At the DFT-PBE level, Te$_{7}$Y [#221] shows a formation energy of -0.26 eV atom⁻¹. According to DFT (LDA), CuTe$_{6}$Th$_{2}$ [#6] has a formation energy of -0.83 eV atom⁻¹. At the DFT-HSE06 level, monoclinic FOSc shows a formation energy of -3.95 eV atom⁻¹. According to DFT-r2SCAN, NaPtTl [#216] has a formation energy of -0.17 eV atom⁻¹. At the DFT-r2SCAN level, IInLi [#2] shows a formation energy of -0.84 eV atom⁻¹. According to DFT-r2SCAN, N$_{4}$Ta$_{3}$ [#38] has a formation energy of -1.26 eV atom⁻¹. At the DFT-r2SCAN level, AsMg$_{2}$NZn [#123] shows a formation energy of -0.58 eV atom⁻¹. According to DFT-r2SCAN, Cl$_{4}$Cs$_{2}$FPd [#65] has a formation energy of -1.70 eV atom⁻¹. At the DFT-PBEsol level, Al$_{2}$CaSi$_{2}$ [#164] shows a formation energy of -0.30 eV atom⁻¹. At the DFT-r2SCAN level, Hg5Sn3 [Cmcm] shows a formation energy of 0.08 eV atom⁻¹. According to DFT (LDA), yavapaiite-type BaGeO$_{8}$P$_{2}$ [#12] has a formation energy of -2.70 eV atom⁻¹. According to r2SCAN+D4, BrNbS [#160] has a formation energy of -1.18 eV atom⁻¹. According to DFT-PBE, Ba4Hg3 [I-43d] has a formation energy of -0.41 eV atom⁻¹. At the r2SCAN+rVV10 level, AlBeF$_{5}$ [#9] shows a formation energy of -3.73 eV atom⁻¹. According to DFT-r2SCAN, BeAs9 [P3m1] has a formation energy of 0.03 eV atom⁻¹. At the DFT-r2SCAN level, Al$_{3}$La$_{6}$LiSe$_{14}$ [#143] shows a formation energy of -1.91 eV atom⁻¹. In experiments on Br3Cs (Pnma), the formation enthalpy is -432.6 kJ/mol (298.15 K, National Bureau of Standards evaluation of measurements). According to DFT-r2SCAN, Br$_{3}$Cs [#166] has a formation energy of -1.09 eV atom⁻¹. According to DFT-r2SCAN, Al$_{8}$C$_{3}$N$_{4}$ [#166] has a formation energy of -0.86 eV atom⁻¹. According to DFT-r2SCAN, BCeNNi [#129] has a formation energy of -1.11 eV atom⁻¹. At the DFT-r2SCAN level, B$_{4}$BaPd$_{12}$ [#204] shows a formation energy of -0.21 eV atom⁻¹. According to r2SCAN+rVV10, Cl$_{12}$Cs$_{3}$Ge$_{3}$In [#160] has a formation energy of -1.54 eV atom⁻¹. According to r2SCAN+rVV10, TlIn2GaSe4 [I222] has a formation energy of -0.62 eV atom⁻¹. According to DFT-r2SCAN, Mg2PtCd [Fm-3m] has a formation energy of -0.53 eV atom⁻¹. According to DFT-r2SCAN, F$_{6}$O$_{2}$PbU [#148] has a formation energy of -2.75 eV atom⁻¹. According to DFT-HSE06, C$_{3}$Lu$_{4}$ [#220] has a formation energy of -0.38 eV atom⁻¹. At the rev-vdW-DF2 level, Cl$_{2}$Ge [#92] shows a formation energy of -0.91 eV atom⁻¹. At the DFT-r2SCAN level, N$_{2}$OTi$_{3}$ [#71] shows a formation energy of -2.19 eV atom⁻¹. As measured, S2Si (Ibam) has a formation enthalpy of -250.6 kJ/mol (298 K). At the DFT-r2SCAN level, S$_{2}$Si [#33] shows a formation energy of -0.71 eV atom⁻¹. According to DFT-PBEsol, IO$_{6}$Pa [#148] has a formation energy of -1.71 eV atom⁻¹. At the r2SCAN+rVV10 level, Cl$_{2}$IIn$_{3}$ [#12] shows a formation energy of -0.83 eV atom⁻¹. According to optB86b-vdW, CdFHO [#31] has a formation energy of -1.58 eV atom⁻¹. According to r2SCAN+rVV10, Ba$_{3}$O$_{9}$RaTa$_{2}$ [#176] has a formation energy of -3.26 eV atom⁻¹.